ZnBeSi2N4 (Pc), (110) surface
functional: r2SCAN+rVV10
remark: may be polar
surface formation energy: 2.43 J/m2

HgBeSe2 (P-4m2)
functional: r2SCAN+rVV10
theoretical band gap: 0.97 eV

Ga2 Nb3 (P4/mbm, No. 127)
functional: DFT (r2SCAN)
magnetic moment: 0.00 Bohr magnetons per atom

aluminum tantalate (AlTaO$_{4}$) (C2/m, No. 12)
functional: hybrid DFT (HSE06)
theoretical min. direct gap: 6.08 eV

fluorite-type platinum dialuminide (Fm-3m, No. 225), elements: metals
functional: r2SCANh
lowest energy change on exchanging the positions of two dissimilar atoms: 3.38 eV

GaSiTe (R-3m)
functional: HSE06+D3
magnetic moment: 0.00 Bohr magnetons per atom

CoRh2O4 (Fd-3m)
functional: DFT (r2SCAN)
mass density: 7.10 g/cm^3
energy relative to competing phases: 10 meV atom⁻¹
cohesive energy per atom: 4.84 eV atom⁻¹

Nb6PtCu (Pm-3), (321) surface
functional: DFT (r2SCAN)
surface formation energy: 2.54 J/m2

zinc-blende AlAs (F-43m)
functional: DD-RSH-CAM
theoretical fundamental gap at the DD-RSH-CAM level: 2.25 eV
lab value: band gap 2.16 eV (298 K)

potassium metaarsenate (KAsO$_{3}$) (P-1, No. 2)
functional: hybrid DFT (HSE06)
theoretical min. direct gap: 5.37 eV

Ba2 Cd2 O11 P2 Se1 (P2$_{1}$/c, No. 14)
functional: r2SCAN+U, at the ground state's structure
estimated E$_{C}$ − E_5d(Ce³⁺): 0.28 eV

Mg3 Mo1 N4 (Pmn2$_{1}$, No. 31), neutral vacant N site
functional: DFT (r2SCAN)
M$_{tot}$(with vacancy) − M$_{tot}$(pristine): 1 μB

yttrium carbodiimide (Y$_{2}$(CN$_{2}$)$_{3}$) (R-3c, No. 167)
functional: hybrid DFT (HSE06)
theoretical band gap: 5.25 eV

Ba11 O16 Sr4 Y1 (I4/mmm, No. 139), (301) surface plane
functional: DFT (r2SCAN)
surface formation energy: 0.53 J/m2

Hf1 S4 Sr2 (Pbam, No. 55)
functional: r2SCAN+rVV10
theoretical band gap: 1.80 eV

ullmannite-type BiIrS
functional: DFT (r2SCAN)
mass density: 12.15 g/cm^3
energy relative to competing phases: -29 meV atom⁻¹
cohesive energy per atom: 4.44 eV atom⁻¹
lab value: density 12.41 g/cm³ (pyrite type, 298 K, ordered, X-ray density)

N3 Sc1 W1 (R3c, No. 161)
functional: r2SCANh
magnetic moment: 0.00 Bohr magnetons per atom

orthorhombic perovskite magnesium titanate (Pnma, No. 62)
functional: DFT (r2SCAN)
bulk modulus B$_{0}$: 201 GPa
lab value: MgTiO3 (R-3): bulk modulus 161 GPa (single crystal, high-pressure single-crystal X-ray diffraction)

strontium arsenate (Sr$_{3}$(AsO$_{4}$)$_{2}$) (R-3m, No. 166), (0001) surface plane
functional: DFT (r2SCAN)
surface formation energy: 0.69 J/m2

Mg4Hg3In (Pmmm)
functional: RPBE
remark: relaxed again to a volume 9% larger than its try's
ΔE$_{ads}$(OH) at the RPBE level: -1.04 eV
energy of chlorine adsorption with the revised Perdew–Burke–Ernzerhof (RPBE) functional: -1.49 eV
RPBE-calculated ΔE$_{ads}$(Cl) − ΔE$_{ads}$(OH): -0.45 eV

La3 O10 U2 (C2/m, No. 12), (010) surface plane
functional: DFT (r2SCAN)
surface formation energy: 1.32 J/m2

telluropalladinite (Pd$_{9}$Te$_{4}$), (001) surface plane
functional: RPBE
remark: on (001), next to Pd
dissociation barrier of adsorbed O$_{2}$ (RPBE): 0.805 eV
DFT-RPBE O$_{2}$ dissociation barrier starting from the gas-phase molecule: 0.56 eV
final-state energy E$_{FS}$ for O$_{2}$ dissociation (adjacent fragments, RPBE): -0.25 eV
DFT-RPBE transition state energy for dissociative chemisorption of O$_{2}$: 0.56 eV

Ta5 Te2 (I4/mmm, No. 139)
functional: r2SCAN+rVV10
enthalpy of formation: -0.22 eV atom⁻¹

Sc2Mg2Ru (I4/mmm), (001) surface
functional: DFT (r2SCAN)
surface formation energy: 0.79 J/m2

Pt2Sn3 (P63/mmc), (20-21) surface
functional: r2SCAN+rVV10
surface formation energy: 1.11 J/m2

Ge1 Pd4 (P-1, No. 2)
functional: DFT-PBEsol
average volume per atom: 14.6 Å^3/atom

Mn3 Pt7 (C2/m, No. 12), (100) surface plane
functional: DFT (r2SCAN)
electron work function: 4.51 eV

Ba7 Ca1 Cu4 La16 O40 Pt4 (P1, No. 1)
functional: r2SCAN+U
remark: the magnetic order is undecided
largest atomic magnetic moment: 0.63 μB
saturation magnetic polarisation J$_{s}$: 0.04 T
energy by which FM order is favored over the best competing order: 0.0 meV per magnetic atom

Rb3CoF6 (Fm-3m), (111) surface
functional: r2SCAN+rVV10
remark: about 1.8 eV more on a face of like energy; the crystal distorts in a learned potential
CBM depth below vacuum (semi-local functional): 0.95 eV
ionisation energy I at the semilocal level: 3.70 eV

Hf3FeCo8 (R3m)
functional: DFT (r2SCAN)
average volume per atom: 13.1 Å^3/atom

As2 Ni2 O8 Sr1 (R-3, No. 148)
functional: the filling of voids (a learned potential's choice of filling)
lithium atoms accommodated per host formula unit: 2

silver vanadium phosphorus oxide (Ag$_{2}$VO$_{2}$(PO$_{4}$)) (C2/m, No. 12)
functional: hybrid DFT (HSE06)
magnetic moment: 0.00 Bohr magnetons per atom